Calculated properties

With WC, we obtain for Co2PtCuO4 (#10) (remark: doubtful: it includes the strain energy of another functional's geometry) an E_form of -0.91 eV/atom.
Calculations on Pb2AuSrGe (#107) with PET-OMAD-S (machine-learned potential) yield an E_form of -0.35 eV/atom.
Calculations on AuTcF6 (#148) with GGA-PBEsol yield an E_form of -1.54 eV/atom.
With SevenNet-0 (machine-learned potential), we obtain for SnHg3S4 (Pmm2) an E_form of -0.16 eV/atom.
Experimentally, TiPd3 (P63/mmc) has a formation enthalpy of -260 kJ/mol (powder, direct synthesis calorimetry). Calculations on TiPd3 (I4/mmm) with GGA-PBEsol yield an E_form of -0.63 eV/atom.
Calculations on Sr4Ag3Ga (Pmm2) with r²SCAN yield an E_form of -0.32 eV/atom.
Calculations on Al6AsS4 (#63) with r²SCAN yield an E_form of -0.47 eV/atom.
Calculations on RhNi7 (Fm-3m) with GGA-PBEsol yield an E_form of 0.03 eV/atom.
Calculations on Ga4Au3PdBa2 (#115) with WC (remark: doubtful: it includes the strain energy of another functional's geometry) yield an E_form of -0.64 eV/atom.
With GGA-PBEsol, we obtain for PtCo2W (#123) an E_form of -0.12 eV/atom.
Calculations on Pt2Se3 (#63) with vdW-DF-cx (remark: doubtful: it includes the strain energy of another functional's geometry) yield an E_form of -0.10 eV/atom.
Calculations on GaSbO4 (#1) with AM05 (remark: doubtful: it includes the strain energy of another functional's geometry) yield an E_form of -1.44 eV/atom.